{"formula": "cubic InSnSb", "sg": "F-43m, No. 216", "xc": "DFT (PBEsol)", "volume [Å³ per atom]": 30.0}
{"formula": "orthorhombic YTaO₄", "sg": "Cmc2₁, No. 36", "expt.": "YTaO4 (P2/c): volume 12.21 Å³/atom (diffraction)", "xc": "hybrid DFT (HSE06)", "volume [Å³ per atom]": 13.2}
{"formula": "trigonal TaV₂W₃C₃", "sg": "P3m1, No. 156", "case": "using the TaNb₂W₃C₃ cell parameters", "xc": "DFT (r2SCAN)", "mean distance to the nearest neighbour [Å]": 2.127, "mean distance from the V site to its 3 nearest neighbours [Å]": 2.083}
{"formula": "rhombohedral CaCdO₂", "sg": "R-3m, No. 166", "xc": "DFT (LDA)", "formation energy [eV per atom]": -2.24}